Computed values

Measurements on Na3Sb (P63/mmc) find an ionisation energy of 3.1 eV (film, effective photoemission threshold of photocathode). Within PBE, hexagonal Na₃Sb (0001) (4.8-Å-thick slab) is found to have an E_vac − E_VBM of 2.8 eV. Within PBE+D3, the (11-20) surface of Al2PSb (R3m) (8.3 Å film) is found to have an E_vac − E_VBM of 5.1 eV. Within r²SCAN, the (112̄0) face of akimotoite (MgO₃Si) (9.4-Å-thick slab) is found to have an E_vac − E_VBM of 7.0 eV. Within HSE06, a nanosheet of GeMgO₆Ti₂ (remark: doubtful) is found to have an E_vac − E_VBM of 7.4 eV. When CaF2 (Fm-3m) is measured, the ionisation energy is 11.96 eV (printed as work function, Fermi energy plus half the gap). cotunnite-type CaF₂ (001) (13.9-Å-thick slab) was studied in revTPSS, where its E_vac − E_VBM equals 7.7 eV. Within rev-vdW-DF2, a nanosheet of 1T-PtS₂ (4 layers thick) is found to have an E_vac − E_VBM of 5.7 eV. Experiment gives the (110) surface of TeZn (F-43m) an ionisation energy of 5.76 eV ((110) face). Within HSE06, zinc-blende TeZn (110) (4.3-Å-thick slab) is found to have an E_vac − E_VBM of 5.9 eV. Within LDA, a nanosheet of Bi₄GeS₈Sn (C2/m) (2 layers thick) is found to have an E_vac − E_VBM of 6.4 eV. Within SCAN, cubic Br₆K₂Pt (111) (18.3-Å-thick slab) is found to have an E_vac − E_VBM of 6.5 eV. AgInTe₂ (100) (P4̄2₁m) (14.7-Å-thick slab) was studied in r2SCAN+D3(BJ), where its E_vac − E_VBM equals 5.4 eV. As measured, Nb2O5 (phase not stated) has an ionisation energy of 7.79 eV. Nb₂O₅ (010) (Pmmn) (6.4-Å-thick slab) was studied in PBE, where its E_vac − E_VBM equals 5.9 eV. Within HSE06@PBE, a nanosheet of Ge₄SSeTe₂ (Pm) (1-layer) (remark: doubtful) is found to have an E_vac − E_VBM of 4.7 eV. anti-K2NiF4-type As₂Ca₄O (100) (9.0-Å-thick slab) was studied in PBEsol, where its E_vac − E_VBM equals 3.0 eV. A (110) film of BPC2 (about 11 Å thick ({112} on the underlying tetragonal axes), with In for the outermost B) was studied in HSE06@PBE, where its E_vac − E_VBM equals 4.9 eV. Within PBE, BGaO₂S (010) (Ima2) (13.5-Å-thick slab) is found to have an E_vac − E_VBM of 6.2 eV. A (001)-oriented film of FK (thickness ≈ 14 Å, Rb substituted for the outermost K) was studied in PBE, where its E_vac − E_VBM equals 5.4 eV. A nanosheet of S₃Sb₄Se₃ (P2/m) (3 layers thick) was studied in PBE+D3(BJ), where its E_vac − E_VBM equals 5.2 eV. Pb₃SSe₄Sn₂ (112̄0) (R3m) (6.4-Å-thick slab) was studied in r²SCAN, where its E_vac − E_VBM equals 4.5 eV. Within LDA, a (110)-oriented film of HgSe (thickness ≈ 9 Å, S substituted for the outermost Se) is found to have an E_vac − E_VBM of 5.6 eV. Within PBE0@PBE, the (110) surface of zinc-blende SnC (F-43m) (8.9 Å film, hydrogen-capped) is found to have an E_vac − E_VBM of 5.3 eV. A nanosheet of BiSbSe₂Te (R3m) (1-layer) was studied in PBE+D3(BJ), where its E_vac − E_VBM equals 5.6 eV. Within PBEsol, HfO₄W (100) (P2₁) (9.8-Å-thick slab) is found to have an E_vac − E_VBM of 4.6 eV. Within PBE+D4, a sheet of Mg3CdI8 is found to have an E_vac − E_VBM of 6.4 eV. Within PBE+D3(BJ), a nanosheet of MoS₄W (C2/m) (1-layer) is found to have an E_vac − E_VBM of 5.8 eV. Within PBEsol, AlN₄Sc₃ (010) (P2₁/m) (6.2-Å-thick slab) is found to have an E_vac − E_VBM of 3.7 eV. Within PBE, CsF₂Rb (112̄0) (R3̄m) (4.2-Å-thick slab) is found to have an E_vac − E_VBM of 5.4 eV. Within HSEsol, the (0001) surface of geikielite (MgTiO3) (R-3) (18.5 Å film) is found to have an E_vac − E_VBM of 6.8 eV. Within HSE06, a sheet of MgSn3O4 (remark: doubtful) is found to have an E_vac − E_VBM of 5.9 eV. Within HSE06@PBE, Ba₂OS (112̄0) (P3m1) (9.2-Å-thick slab) is found to have an E_vac − E_VBM of 4.6 eV. Experiment gives Sn3N4 (Fd-3m) an ionisation energy of 5.9 eV (film). The (0001) surface of β-Sn3N4 (P63/m) (6.9 Å film) was studied in r²SCAN, where its E_vac − E_VBM equals 6.1 eV. As measured, CdSe (phase not stated) has an ionisation energy of 6.62 eV (single crystal, (110) face, 1x1 surface). zinc-blende CdSe (110) (10.7-Å-thick slab) was studied in PBEsol, where its E_vac − E_VBM equals 5.7 eV. S₃SeZn₄ (112̄0) (P3m1) (3.8-Å-thick slab) was studied in HSE06@PBE, where its E_vac − E_VBM equals 7.0 eV.